Calculated properties

Compound  Symmetry  Functional  Volume [Å³ per atom]  measured
calcium zirconium oxide  #148  r2SCAN  13.7  CaZrO3 (Pm-3m): volume 12.99 Å³/atom (diffraction)
V2Ir2Ge7Si2  #44  HSE06  19.5  -
WBeSiC2  #156  r2SCAN  10.1  -
karrooite (magnesium dititanate)  -  r2SCAN+rVV10  11.3  volume 11.37 Å³/atom (diffraction)
ZrSnO4  #13  HSE06  12.1  -
InSb2Se2S2Cl  #12  r2SCAN+rVV10  24.6  -
AgInGa2As2S2  Pmc21  HSE06  23.8  -
YGe3  #63  PBEsol  20.0  -
KTmSe2  #166  r2SCAN+rVV10  27.6  -
Hf5Mo9N5  #123  r2SCAN  13.6  -
Tl2PtAs4Se8  #2  r2SCAN+rVV10  26.9  -
KBa3VAs4  #218  r2SCAN  33.4  -
CaC5  Cmmm  r2SCAN  10.4  -
YTc2Si2  #139  r2SCAN+rVV10  16.9  -
Sr3Hf2O7  #36  HSE06  14.6  -
TlPbZrNbO6  R3m  r2SCAN  14.1  -
LiVN2  I-42d  r2SCAN  11.2  -
Tl3Cu5O4  #14  r2SCAN+U  18.1  -
BaNi2P8  I4/mmm  r2SCAN  19.4  -
barium magnesium fluoride  #36  r2SCAN  14.5  volume 14.50 Å³/atom (200 K, diffraction)
CaYNi2H6  #225  PBEsol  8.5  -
B17O21N3  #5  HSE06  17.9  -
Co7Si6O12Cl14  P-3  r2SCAN+U+rVV10  17.9  -
LuInN2  #166  r2SCAN+rVV10  12.9  -
MgNiPdSb  #129  r2SCAN  15.7  -
ruthenium monosilicide  #216  r2SCAN+rVV10  18.3  -
PbGa4Ge3Sb4O24  #25  r2SCAN  10.6  -
LiAlSi2P4  #82  HSE06  19.1  -
PaMn2  P63/mmc  r2SCAN  17.2  -
AlSi4C4N  #160  HSE06  10.3  -
tetrataenite (FeNi)  -  r2SCAN  11.1  volume 11.49 Å³/atom (diffraction)
Mg2GaSbTe2  #156  r2SCAN+rVV10  31.8  -